DFT results

orthorhombic intermetallic TbCo2Ni3 (No. 65), -2% (100) biaxial strain | GGA-PBEsol | lattice constant a 4.781 Å | lattice constant b 8.274 Å | lattice constant c 3.841 Å | density 9.897 g/cm³ | mean distance to the nearest neighbour 2.427 Å | shortest distance from Tb to its first shell of neighbours 2.746 Å
TaVMoO8 (Cm), -2% uniaxial strain along [001] | HSE06 | calculated band gap 2.33 eV
tetragonal barium zirconium tin oxide Ba3Zr2SnO9 (No. 123), under an applied pressure of 4 GPa | r²SCAN | hole mass (harmonic mean over directions) 1.326 m_e
CaGa2 (P63/mmc), -1% biaxial strain in the (0001) plane | r²SCAN | lattice constant a 4.399 Å | lattice constant c 7.429 Å | density 4.788 g/cm³ | mean distance to the nearest neighbour 2.734 Å | shortest distance from Ga to its first shell of neighbours 2.615 Å | longest distance from Ga to its first shell of neighbours 3.339 Å [expt.: unstrained CaGa2 (P63/mmc): a = 4.471, c = 7.392 Å (Guinier powder XRD)]
WSnSe4 (P-6m2) | rev-vdW-DF2 | volume 23.1 Å³ per atom
TaAg2 (I4/mmm), at 9 GPa | GGA-PBE | density of states within about 0.2 eV of the Fermi level 0.670 states/eV per atom | mean Fermi velocity 5.961 10⁵ m/s
rhombohedral SnSi5C6 (No. 146), +1.6% (0001) biaxial strain | GGA-PBEsol (remark: doubtful) | mean electron mass 0.34 electron masses
trigonal Mg3SeTe2 (No. 156), +0.5% (0001) biaxial strain | GW (G0W0 from PBE) | calculated smallest direct gap 3.099 eV
monoclinic Mo4SSe5Te2 (No. 6), [010] axis strained by -2.25%, remaining dimensions unchanged | PBE+D3(BJ) | hole mass (harmonic mean over directions) 1.332 m_e | energy relative to the unstrained cell 6.408 meV/atom | uniaxial stress, positive in tension -4.395 GPa
CsScMoWO8 (P3m1) | CHGNet 0.3.0 (machine-learned potential) | volume 21.5 Å³ per atom
cubic TlO4Cl (No. 216), (110) plane strained biaxially by +2.25%, remaining dimensions unchanged | r²SCAN (remark: doubtful) | hole mass (harmonic mean over directions) 3.721 m_e
monoclinic magnesium zinc oxide Mg5ZnO6 (No. 12), -1% (001) biaxial strain | rigid-ion Morse (force field) | energy relative to the unstrained cell 2.091 meV/atom | mean in-plane stress, positive in tension -3.605 GPa